## B2Fe5SnZr2 [#127]
r2SCAN results
formation energy: -0.22 eV/atom

## MnO5ScTi [#14]
r2SCAN+U results
formation energy: -3.09 eV/atom

## Ca4P2Te [#122], (100) face
r2SCAN+rVV10 results
surface formation energy: 0.84 J m⁻²

## Ga2LaP3 [#11]
r2SCAN+rVV10 results
formation energy: -0.79 eV/atom

## Nb3VSe8 [R3m]
r2SCAN+rVV10 results
mass per unit volume: 6.01 g/cc
decomposition energy (negative if stable): 8 meV per atom
crystal binding energy relative to isolated atoms: 4.87 eV/atom
D(E_F): 0.23 per eV per atom

## BiNa3O4 [#13]
r2SCAN results
atomic volume: 12.9 Å3/atom
experiment: volume 13.08 Å³/atom (diffraction)

## Cs4SnTe4 [#121]
the RPA on the volume (on r2SCAN's orbitals) results
RPA equilibrium volume: 49.61 Å3/atom

## IrScTe3 [#148]
r2SCAN+rVV10 results
theoretical band gap: 0.00 eV

## Al2HgNb2Si2Zn2 [#63]
r2SCAN results
formation energy: -0.27 eV/atom

## AgFO [#2]
r2SCAN results
mass per unit volume: 5.29 g/cc
decomposition energy (negative if stable): 48 meV per atom
crystal binding energy relative to isolated atoms: 2.91 eV/atom

## Mo5O8Sr [#14], (012) face
r2SCAN results
remark: may be polar
surface formation energy: 1.31 J m⁻²

## Ti4MnNi3Pb2Sb2 [Cmm2]
PBEsol results
incompressibility: 133 GPa

## MgSi3 [#11]
r2SCAN results
mass per unit volume: 2.28 g/cc
decomposition energy (negative if stable): 83 meV per atom
crystal binding energy relative to isolated atoms: 3.92 eV/atom
D(E_F): 0.12 per eV per atom

## orthorhombic MnCoSi [Pnma], double counting: fixed, bands: pbesol, kelvin: 600
PBEsol+DMFT at 600 K with a fixed double counting results
magnetic-ion character at the poorer band edge in DMFT, set to 0 if gapless or if a wide band determines the gap: 0.00 %

## AgBaCuGeSe4 [#82]
r2SCAN+rVV10 results
formation energy: -0.82 eV/atom

## NbV2Ga [P42/mmc]
r2SCAN results
shear modulus of elasticity: 68 GPa
E-modulus: 176 GPa

## BeFeSi [#129]
HSE06 results
theoretical band gap: 1.09 eV

## CaSeO4 [Cmcm]
r2SCAN results
mass per unit volume: 3.34 g/cc
decomposition energy (negative if stable): 28 meV per atom
crystal binding energy relative to isolated atoms: 4.45 eV/atom
experiment: CaSeO4 (tetragonal, I41/a): density 3.93 g/cm³

## IrTeF7 [P21]
r2SCAN+rVV10 results
mass per unit volume: 6.05 g/cc
decomposition energy (negative if stable): 32 meV per atom
crystal binding energy relative to isolated atoms: 3.74 eV/atom

## In4C3PH11F12 [Cm]
HSE06 results
theoretical direct band gap: 2.36 eV
theoretical band gap with SOC: 2.27 eV

## O8RuSnSr4 [#123]
PBEsol+DMFT at 600 K, paramagnetic results
mass enhancement m*/m from DFT+DMFT: 3.05
Sommerfeld coefficient γ per formula unit from DMFT: 29.2 mJ/(mol K²)
largest instantaneous local magnetic moment along one axis from DMFT: 1.91 μB
largest long-lived local moment along one axis in paramagnetic DMFT: 1.35 μB
band gap of the paramagnetic state from DMFT: 0.0 eV

## Cu2S3Si [#36]
the RPA on the bulk modulus (on r2SCAN's orbitals) results
bulk modulus in the random-phase approximation: 86 GPa

## Fe3GaN4 [#121]
HSE06 results
theoretical band gap: 2.11 eV

## OZn [#194]
r2SCAN results
mass per unit volume: 6.88 g/cc
decomposition energy (negative if stable): 271 meV per atom
crystal binding energy relative to isolated atoms: 3.49 eV/atom
experiment: OZn (P63mc): cohesive energy 3.8 eV per atom (heat of atomization, solid oxide); OZn (hexagonal, P63mc): density 5.7 g/cm³ (293 K)